First-principles data

HSE06 gives As3Ga4P [#156] a calculated smallest direct gap of 1.314 eV. In experiments on As3Ga4P (alloy, F-43m), the band gap is 1.72 eV (film, photoluminescence). GGA-PBE gives BaCrO2 [P4/mmm] (-3% biaxial strain in the (001) plane) a net spin moment of 0.00 Bohr magnetons per atom. SevenNet-0 (machine-learned potential) gives rutile SnO2 [P42/mnm] a ΔE relative to C2221 of -375.0 meV per atom. GGA-PBEsol gives GaIn3O6 [#146] ((10-10) plane strained biaxially by -0.8%) (remark: doubtful) a directionally averaged hole effective mass (harmonic mean) of 1.666 mₑ. LDA gives Ge4N4OS [#8] (-1% uniaxial deformation along [010]) a cell volume per atom of 14.2 Å³/atom. PET-OMat-S+D3(BJ) (machine-learned potential) predicts that MoS4Sn [#187] (+3% uniaxial deformation along [0001]) has a lowest zone-center optical phonon frequency (negative if imaginary) of 24.38 cm-1. r²SCAN gives rock-salt CdTe [Fm-3m] (-4.5% biaxial strain in the (001) plane) a cell volume per atom of 26.8 Å³/atom. Experiment gives unstrained CdTe (F-43m) a volume of 34.01 Å³/atom (diffraction). PBE+U predicts that EuNa10Pb12 [#217] has a cell volume per atom of 33.9 Å³/atom. r²SCAN predicts that LiBi [P4/mmm] (at 1 GPa) (remark: doubtful) has a lowest zone-center optical phonon frequency (negative if imaginary) of 175.0 cm-1. GGA-PBEsol gives Ni5Pd [#164] a net spin moment of 0.58 Bohr magnetons per atom. GGA-PBEsol predicts that As2ScW [#187] (at p = 7.5 GPa) has a lattice parameter along the a axis of 3.612 Å, a c-axis length of 12.14 Å, a mass density of 9.165 g/cc, a mean NN distance of 2.549 Å and an average W-site bond length (6 nearest neighbors) of 2.543 Å. r²SCAN gives cubic AlCs3F6 a lowest zone-center optical phonon frequency (negative if imaginary) of -33.25 cm-1, an average electronic part of the relative permittivity of 2.207, a polarization-averaged long-wavelength refractive index of 1.486 and an optical anisotropy Δn (ne − no) of 0.000.